Crystal & Symmetry & Functional & Volume per atom [Å³ per atom] & experiment \\
\hline
Ni$_{2}$TlS$_{2}$ & I4/mmm & DFT (r2SCAN) & 18.2 & volume = 18.36 Å³/atom (diffraction) \\
L12 Pd$_{3}$Au & - & DFT-PBE & 16.0 & - \\